First-principles data

At the hybrid DFT (HSE06) level, MgZn₂O₃ (Imm2, no. 44) shows a calculated energy gap of 3.21 eV. Experimentally, MgZn2O3 (alloy, P63mc) has a band gap of 3.99 eV (film, optical transmission). According to hybrid DFT (HSE06), Ag₂CuSbSe₄ (I-42m, no. 121) has a calculated energy gap of 0.32 eV. At the hybrid DFT (HSE06) level, Li₃GeSb₃Te₇ (R3, no. 146) shows a calculated energy gap of 1.10 eV. According to r²SCANh, LiGaTi₂O₆ (R3, no. 146) has a calculated energy gap of 4.75 eV. According to DFT (r2SCAN), Ti₂WAl (P4/mmm, no. 123) has a calculated energy gap of 0.00 eV. At the DD-RSH-CAM with spin-orbit coupling level, In₄SeS₃ (Cc, no. 9) shows a calculated energy gap of 2.39 eV. At the hybrid DFT (HSE06) level, Cs₈TlPb₆BiO₁₂ (P1, no. 1) shows a calculated energy gap of 2.32 eV. According to DFT (r2SCAN), SrIn (Fdd2, no. 43) has a calculated energy gap of 0.00 eV. According to hybrid DFT (HSE06), PbTa2O6 (P4/mmm) has a calculated energy gap of 3.43 eV. At the DD-RSH-CAM with spin-orbit coupling level, HfSnO₄ (P2/c, no. 13) shows a calculated energy gap of 6.43 eV. At the hybrid DFT (HSE06) level, cubic diamond (carbon) shows a calculated energy gap of 5.31 eV. Experiment gives C (Fd-3m) a band gap of 5.4 eV (diamond, 300 K). According to hybrid DFT (HSE06), Zn3Ga4N6 (Pnnm) has a calculated energy gap of 1.72 eV. At the hybrid DFT (HSE06) level, Be₅PtTe₆ (P4₂/mmc, no. 131) shows a calculated energy gap of 0.76 eV. According to hybrid DFT (HSE06), ScOF (R-3m) has a calculated energy gap of 6.25 eV. At the DFT (PBEsol) level, HfZrGa6 (I4mm) shows a calculated energy gap of 0.00 eV. According to r²SCAN+U, GaCrF₆ (P312, no. 149) has a calculated energy gap of 3.56 eV.